Simulation summary

formula & space group & theory & result & expt. \\
\hline
CsLaNb2O7 & Pmc21 & DFT-r2SCAN & V/N 15.6 Å^3/atom & CsLaNb2O7 (P4/mmm): volume = 15.49 Å³/atom (296 K, diffraction) \\
rhombohedral ordered In$_{1.5}$Al$_{5.5}$O$_9$ & R32 & r²SCAN+rVV10 & incompressibility 129 GPa & - \\